Q: What does LDA give for HfZr3Se8 [R-3m]?
A: The density of states within about 0.4 eV of the Fermi level is 0.410 states/eV per atom.

Q: What does MS2 give for 2H-SiGe (remark: doubtful: it includes the strain energy of another functional's geometry)?
A: The energy of formation is 0.06 eV per atom.

Q: What does LDA give for PdPt3Si4 [Pm]?
A: The energy of formation is -0.71 eV per atom.

Task: estimate the r²SCAN result for K3ClI2 [P-3m1] (-1.2% biaxial strain in the (11-20) plane).
Answer: lowest optical phonon at the zone centre (negative if imaginary) 46.08 cm⁻¹, mean electronic relative permittivity 2.628 and long-wavelength refractive index (mean over directions) 1.621

Q: What does PET-OMat-S (machine-learned potential) give for CsCl-type HgMn [Pm-3m] (remark: not the ground state)?
A: The volume is 18.5 Å³ per atom.
In the lab, it shows a volume of 18.38 Å³/atom (diffraction).

Task: estimate the PET-OMat-S+D3(BJ) (machine-learned potential) result for SnGeSiN4 [Pm].
Answer: energy of formation -0.32 eV per atom

Task: estimate the HSE06@PBE result for inverse spinel SnCd2O4 [Imma].
Answer: calculated band gap 1.68 eV

Q: What does PET-OMat-S (machine-learned potential) give for ZrNiSi2 [Pmn21]?
A: The energy of formation is -0.63 eV per atom.

Task: estimate the GFN1-xTB (tight binding) result for h-BN [P63/mmc] (+0.75% uniaxial strain along [1-100]).
Answer: mean electron mass 0.71 electron masses

Task: estimate the r²SCAN result for LiGaMo2O8 [P-1] (-3.6% biaxial strain in the (010) plane).
Answer: lowest optical phonon at the zone centre (negative if imaginary) 81.42 cm⁻¹, mean electronic relative permittivity 3.724 and long-wavelength refractive index (mean over directions) 1.930

Q: What does RPBE give for fluorite CdF2 [Fm-3m] (remark: without LO-TO splitting)?
A: The top optical phonon is 271 cm⁻¹.
When it is measured, the highest zone-centre phonon is 315 cm⁻¹ (300 K, Raman scattering).

Task: estimate the rev-vdW-DF2 result for Ti7SiC8 [P3m1].
Answer: density 4.042 g/cm³, mean distance to the nearest neighbour 1.909 Å, lattice constant a 2.989 Å, lattice constant c 24.39 Å and mean distance from the Ti site to its first shell of neighbours 2.004 Å

Q: What does LDA give for Ti2LaKO6 [P4/mmm] (+1.2% biaxial strain in the (001) plane)?
A: The calculated band gap is 1.64 eV.

Task: estimate the GGA-PBE result for Ti2PbBaO6 [Amm2].
Answer: hole mass (harmonic mean over directions) 0.737 m_e

Task: estimate the SevenNet-l3i5 (machine-learned potential) result for RuCoSi2 [P21] (remark: without LO-TO splitting).
Answer: top optical phonon 398 cm⁻¹

Task: estimate the GFN1-xTB (tight binding) result for a sheet of Mo3S5Te (+0.5% biaxial strain in its plane).
Answer: calculated smallest direct gap 1.226 eV

Task: estimate the optB88-vdW result for B2 ScAl [Pm-3m] (-0.5% biaxial strain in the (001) plane).
Answer: lowest optical phonon at the zone centre (negative if imaginary) 266.5 cm⁻¹

Task: estimate the PBE+D3(BJ) result for BiSb3S2Te4 [R3m] (remark: without LO-TO splitting).
Answer: top optical phonon 225 cm⁻¹

Task: estimate the rev-vdW-DF2 result for ReMoTe4 [P-6m2].
Answer: lattice constant a 3.587 Å, lattice constant c 13.72 Å, density 8.606 g/cm³ and mean distance to the nearest neighbour 2.719 Å

Task: estimate the r²SCAN result for LaTaO4 [P2/c].
Answer: hole mass (harmonic mean over directions) 1.889 m_e

Task: estimate the rev-vdW-DF2 result for BePbS2 [P3m1] (remark: doubtful).
Answer: hole mass (harmonic mean over directions) 0.554 m_e

Task: estimate the LDA result for η′-Sn5Cu6.
Answer: density of states within about 0.4 eV of the Fermi level 0.316 states/eV per atom

Q: What does PET-OMat-S (machine-learned potential) give for CsCl-type CoSi [Pm-3m] (+3.6% biaxial strain in the (111) plane) (remark: without LO-TO splitting)?
A: The top optical phonon is 325 cm⁻¹.
In experiments on unstrained CoSi (P213), the highest zone-centre phonon is 420 cm⁻¹ (single crystal, infrared reflectivity).

Task: estimate the HSE result for Cs2Te [Fm-3m].
Answer: calculated smallest direct gap 2.941 eV
In experiments on Cs2Te (Pnma), the band gap is 3.2 eV (p-type).